DFT results

Ga₃PAsSb [No. 44]; DFT-PBE (remark: doubtful: the gap is so narrow that the bands may be crossed or inverted); calculated direct gap Eg,dir: 0.063 eV
BN [No. 187], -1% axial strain in the [11-20] direction; HSE06@PBE; calculated direct gap Eg,dir: 5.860 eV [expt.: BN (hexagonal (layered), P63/mmc): smallest direct gap 6.42 eV (film, 300 K, photocurrent excitation spectroscopy)]
MnSbS3 [R-3], -1.6% biaxial strain in the (0001) plane; r²SCAN+rVV10; calculated direct gap Eg,dir: 0.920 eV
CsPbBr2Cl [P4/mmm], +0.8% biaxial strain in the (100) plane; PBEsol0; calculated direct gap Eg,dir: 3.220 eV [expt.: unstrained CsPbBr2Cl (alloy, Pnma): band gap 2.59 eV]
Ga2Al3P3As2 [Cm], -4.5% biaxial strain in the (100) plane, other dimensions held; PBE0@PBE; calculated direct gap Eg,dir: 2.914 eV
ZrC [No. 160]; hybrid DFT (HSE06); calculated direct gap Eg,dir: 1.437 eV
β-GaS [P63/mmc], +1.5% uniaxial strain along [1-100]; GW (G0W0@PBE); calculated direct gap Eg,dir: 2.622 eV [expt.: unstrained GaS (P63/mmc): smallest direct gap 3.05 eV]
ordered W₀.₅Mo₀.₅S₂, nanosheet, in the WMoSe₄ lattice; PBE0@PBE; calculated direct gap Eg,dir: 2.594 eV
TiSnPbSrO₆ [No. 82], ε_biax = -1.5% in the (100) plane; hybrid DFT (HSE06); calculated direct gap Eg,dir: 4.560 eV
ordered Ge₀.₅Si₀.₅O₂ [No. 65]; GW (G0W0@PBEsol); calculated direct gap Eg,dir: 5.727 eV
Zr₂HfSiO₈ [No. 6]; PBE0@PBE; calculated direct gap Eg,dir: 5.520 eV
HfPbO₃ [No. 160], ε_biax = +1% in the (0001) plane; hybrid DFT (HSE06); calculated direct gap Eg,dir: 4.094 eV [expt.: unstrained HfPbO3 (perovskite, Pbam): band gap 3.4 eV (optical measurement)]
ordered Zr₀.₇₅Ti₀.₂₅O₂ [No. 215]; HSEsol; calculated direct gap Eg,dir: 5.124 eV
Sc5InN6 [C2/m], -1% biaxial strain in the (100) plane; PW91; calculated direct gap Eg,dir: 1.190 eV
GaInO₃ [No. 148], biaxially strained by +1% in the (0001) plane, cell otherwise fixed; DFT-PBEsol; calculated direct gap Eg,dir: 1.717 eV [expt.: unstrained GaInO3 (β-Ga2O3 type, C2/m): band gap 3.3 eV (approximate)]
VKO₂S [No. 99]; DFT-PBEsol; calculated direct gap Eg,dir: 0.726 eV
YNaSe₂ [No. 166]; PBE0@PBE; calculated direct gap Eg,dir: 4.585 eV
Sn2S3Se, sheet, +2% biaxial strain in its plane; DFT-PBE; calculated direct gap Eg,dir: 1.339 eV
marcasite-type RuP₂ [No. 58]; DFT-PBEsol; calculated direct gap Eg,dir: 0.971 eV
ordered Mg₀.₂₅Cd₀.₂₅Zn₀.₅O [No. 38], under uniaxial strain of +2% in the [100] direction, other dimensions fixed; PBE0@PBE; calculated direct gap Eg,dir: 2.960 eV
3R-MoSe2 [R3m], -1% biaxial strain in the (0001) plane; DFT (LDA); calculated direct gap Eg,dir: 1.696 eV [expt.: unstrained MoSe2 (P63/mmc): smallest direct gap 1.54 eV (spectroscopic ellipsometry)]
SnGeSi4O12 [C2], -2.4% biaxial strain in the (001) plane, other dimensions held; RPBE; calculated direct gap Eg,dir: 3.988 eV
CdPSe₃ [No. 148]; HSE06@PBE; calculated direct gap Eg,dir: 2.335 eV
BiAs₃Se₂Te₄ [No. 160]; PBE+D3(BJ) (remark: doubtful: the gap is so narrow that the bands may be crossed or inverted); calculated direct gap Eg,dir: 0.062 eV